DFT results

WC gives trigonal CNNbRu (P3m1) (remark: doubtful: it includes the strain energy of another functional's geometry) a formation energy from the elements of -0.30 eV atom⁻¹.

PET-OMAD-S (machine-learned potential) predicts that hexagonal HfMoS<sub>4</sub> (P-6m2) (remark: doubtful: it includes the strain energy of another functional's geometry) has a formation energy from the elements of -1.13 eV atom⁻¹.

PET-MAD-S 1.6 (machine-learned potential) gives orthorhombic MoSeTe (Imm2) (Imm2-ordered, unlike-pair fraction 65%) (remark: doubtful: it includes the strain energy of another functional's geometry) a formation energy from the elements of -0.51 eV atom⁻¹.

RPBE predicts that ScAlN2 (R-3m) (remark: doubtful: it includes the strain energy of another functional's geometry) has a formation energy from the elements of -1.30 eV atom⁻¹.

LAK gives trigonal BGa<sub>2</sub>N<sub>2</sub>Sb (P3m1) (remark: doubtful: it includes the strain energy of another functional's geometry) a formation energy from the elements of 0.01 eV atom⁻¹.

r2SCAN meta-GGA predicts that trigonal MgTe<sub>3</sub>Zn<sub>2</sub> (P3m1) has a formation energy from the elements of -0.71 eV atom⁻¹.

DFT (PBEsol) gives monoclinic Nb<sub>4</sub>P<sub>7</sub>Ta<sub>3</sub> (C2/m) a formation energy from the elements of -0.67 eV atom⁻¹.

r2SCAN meta-GGA gives trigonal CuS<sub>2</sub>V (P-3m1) (remark: not the ground state) a formation energy from the elements of -0.79 eV atom⁻¹.

SevenNet-l3i5 (machine-learned potential) gives rhombohedral Ag<sub>2</sub>ClH (R-3m) a formation energy from the elements of 0.02 eV atom⁻¹.

rev-vdW-DF2 gives tetragonal MnO<sub>3</sub>Sb (I4mm) a formation energy from the elements of -1.46 eV atom⁻¹.

TPSS gives trigonal C<sub>4</sub>GePb<sub>5</sub> (P3m1) (remark: doubtful: it includes the strain energy of another functional's geometry) a formation energy from the elements of 1.29 eV atom⁻¹.

r2SCAN meta-GGA predicts that fluorite-type NiSi<sub>2</sub> has a formation energy from the elements of -0.35 eV atom⁻¹. When NiSi2 (Fm-3m) is measured, the formation enthalpy is -87.7 kJ/mol (thermochemical value of Oelsen and Samson-Himmelstjerna).

revPBE predicts that orthorhombic FeMnNi<sub>2</sub> (Pmmm) (remark: doubtful: it includes the strain energy of another functional's geometry) has a formation energy from the elements of -0.03 eV atom⁻¹.

DFT-LDA gives InAl3C3 (P-6m2) a formation energy from the elements of 0.32 eV atom⁻¹.

PW91 predicts that orthorhombic Fe<sub>3</sub>Ni<sub>5</sub>Pt<sub>4</sub> (Pmmm) (remark: doubtful: it includes the strain energy of another functional's geometry) has a formation energy from the elements of -0.15 eV atom⁻¹.

revPBE gives Ca3VO4 (Pm-3m) a formation energy from the elements of -2.41 eV atom⁻¹.